DFT results

When Ba2Ag2Bi2SeS5 (No. 6) is calculated with SCAN+rVV10 (remark: doubtful: it includes the strain energy of another functional's geometry), the heat of formation is -1.01 eV/atom.
When CuZnGe (F-43m) (on the lattice of AuZnGe) is calculated with SevenNet-l3i5 (machine-learned potential), the lowest zone-center optical phonon frequency (negative if imaginary) is 83.27 cm-1.
We ran DFT-r2SCAN on AgAlO2 (No. 33) (+4.5% uniaxial strain along [001]) and found that its lowest zone-center optical phonon frequency (negative if imaginary) is 51.04 cm-1, its mean clamped-ion dielectric constant is 3.920 and its long-wavelength index of refraction (isotropic average) is 1.980.
When MgYCo4 (No. 216) is calculated with HSEsol, the calculated bandgap is 0.00 eV.
When Ba2STe (No. 166) is calculated with DFT-r2SCAN, the V/N is 38.2 Å^3/atom.
When MgLiVO4 (No. 63) (at 5 GPa) is calculated with DFT-PBEsol, the static dielectric constant κ is 8.8. Experimentally, MgLiVO4 (Cmcm) at ambient pressure has a static permittivity of 9.1 (microwave dielectric measurement).
When In4AlAs2P3 (No. 44) is calculated with DFT-PBEsol (remark: without LO-TO splitting), the ω_max(Γ) is 383 cm-1.
When Mg2Cd2SeTe3 (Amm2) is calculated with DFT-PBEsol (remark: doubtful), the mean clamped-ion dielectric constant is 6.822 and the long-wavelength index of refraction (isotropic average) is 2.612.
When Ag4Pt2GaSi (No. 187) is calculated with DFT-r2SCAN, the V/N is 17.3 Å^3/atom.
We ran DFT (LDA) on MgCdSc8Zr2 (No. 139) (+1.6% biaxial strain in the (110) plane) and found that its density of states within about 0.4 eV of the Fermi energy is 1.502 states/eV per atom.
When rock-salt HfC (Fm-3m) is calculated with SG4, the V/N is 12.2 Å^3/atom.
When K2CuAuO4 (No. 38) is calculated with DFT-r2SCAN (remark: without LO-TO splitting), the ω_max(Γ) is 644 cm-1.